Calculated properties

Crystal	Space group	System	Functional	Result	observed
Nb2Ti2Bi2SrO12	P-4m2	-	r²SCAN, for the best-conducting or the mean polarisation	energy of the lowest plasmon for the best-conducting or the mean polarisation 1.81 eV	-
AlZn2AgO4	I-42m	-	DFT-r2SCAN	lattice thermal conductivity along a at 300 K by the Boltzmann equation in r2SCAN 4.49 W/(m K); lattice thermal conductivity along b at 300 K by the Boltzmann equation in r2SCAN 4.49 W/(m K); lattice thermal conductivity along c at 300 K by the Boltzmann equation in r2SCAN 3.70 W/(m K); free path beyond which half of the heat is carried at 300 K by the Boltzmann equation in r2SCAN 12.8 nm; mean lattice thermal conductivity with one isotope of each element at 300 K by the Boltzmann equation in r2SCAN 4.32 W/(m K); share of the heat-carrying phonons' scattering that is by four-phonon collisions at 300 K by the Boltzmann equation in r2SCAN 22.6 %	-
TiNi3Li2O8	P212121	-	r²SCAN+U	bulk modulus 137 GPa	-
Mo4TcSiB2	I4/mcm	-	DFT (LDA)	magnetic moment 0.00 μB/atom	-
CaMg2C3O9	Cc	(010) facet	DFT-r2SCAN	surface energy 1.28 J/m2	-
Si-III	-	-	DFT-r2SCAN	density 2.55 g/cm³; energy above competing phases 189 meV/atom; cohesive energy 4.48 eV/atom; states at Fermi level 0.04 per eV per atom	density = 2.559 g/cm³ (Si-III (gamma), cubic, metastable, after pressure release); Si (Fd-3m): cohesive energy = 4.62 eV per atom (enthalpy of atomisation at 298 K)
CuO	P3221	-	r²SCAN+U	volume 9.7 Å³/atom	CuO (C2/c): volume = 10.11 Å³/atom (diffraction)
Ag2Sn2Te3	P21/c	(110) surface	r²SCAN+rVV10	surface energy 0.36 J/m2	-